Computed values

When ordered ScIn<sub>0.5</sub>Ga<sub>0.5</sub>O<sub>3</sub> in R3 (-3% uniaxial deformation along [0001], cell otherwise fixed) is calculated with hybrid DFT (HSE06), the calculated band gap E<sub>g</sub> is 5.06 eV. We ran DFT-PBEsol on WIrO<sub>6</sub> in P4/mmm (uniaxial strain ∥ [001]: +1.2%) and found that its calculated band gap E<sub>g</sub> is 0.00 eV. We ran DFT (r2SCAN) on calomel (HgCl) (+2% (100) biaxial strain, out-of-plane dimension fixed) and found that its calculated band gap E<sub>g</sub> is 2.77 eV. Experiment gives unstrained HgCl (I4/mmm) a band gap of 3.5 eV. We ran DFT-PBEsol on a 2D slab of Hf<sub>3</sub>S<sub>5</sub>Te and found that its calculated band gap E<sub>g</sub> is 0.15 eV. When Ni5S8 in C2/m is calculated with DFT (r2SCAN), the calculated band gap E<sub>g</sub> is 0.00 eV. When KGeAsCl<sub>2</sub> in P-6m2 (P = 4.5 GPa) is calculated with LAK, the calculated band gap E<sub>g</sub> is 0.00 eV. When SbI<sub>3</sub>Cl<sub>8</sub> in P-1 (uniaxial strain ∥ [100]: +0.5%) is calculated with HSE06@PBE, the calculated band gap E<sub>g</sub> is 1.82 eV. When Cr3Si-type V<sub>3</sub>Pt is calculated with revPBE, the calculated band gap E<sub>g</sub> is 0.00 eV. In the lab, it shows a band gap of 0 eV (A15, a metal, no gap). When Pd<sub>3</sub>PtGe<sub>2</sub>Si<sub>2</sub> in Pm (uniaxial strain ∥ [100]: -0.5%) is calculated with DFT-PBEsol, the calculated band gap E<sub>g</sub> is 0.00 eV. We ran PBEsol+SOC on zinc-blende GaBi in F-43m (uniaxial strain ∥ [110]: -0.5%) and found that its calculated band gap E<sub>g</sub> is 0.00 eV. We ran DFT-PBEsol on ZnS in P6<sub>3</sub>mc (input structure: variant 1 in space group P63mc) and found that its calculated band gap E<sub>g</sub> is 2.10 eV. As measured, ZnS (sphalerite, F-43m) has a band gap of 3.8 eV (p-type). When ordered Si<sub>0.5</sub>Ge<sub>0.5</sub> in Pmm2 (+3% biaxial strain parallel to (001)) is calculated with B3LYP (remark: doubtful: the step to a band edge, which was taken from another method's bands, may not hold here), the calculated band gap E<sub>g</sub> is 1.17 eV. As measured, Si0.5Ge0.5 (alloy, amorphous) has an optical gap of 1.45 eV (film, hydrogenated a-Si,Ge:H, about 50 at.% Ge, glow discharge, Tauc plot). We ran r2SCAN+rVV10 on YIn2Ga9N12 in P1 and found that its calculated band gap E<sub>g</sub> is 1.51 eV. When Cs2AgBiCl6 in No. 225 (on the lattice of Cs2AgInCl6) is calculated with PBE0, the calculated band gap E<sub>g</sub> is 3.27 eV. As measured, unstrained Cs2AgBiCl6 (Fm-3m) has an optical gap of 2.61 eV (UV-vis absorption). We ran revPBE on ordered W<sub>0.5</sub>Mo<sub>0.5</sub>O<sub>3</sub> in Amm2 (+2% biaxial strain parallel to (001)) and found that its calculated band gap E<sub>g</sub> is 1.17 eV. When HfCrN in Cmmm is calculated with DFT (r2SCAN), the calculated band gap E<sub>g</sub> is 0.00 eV.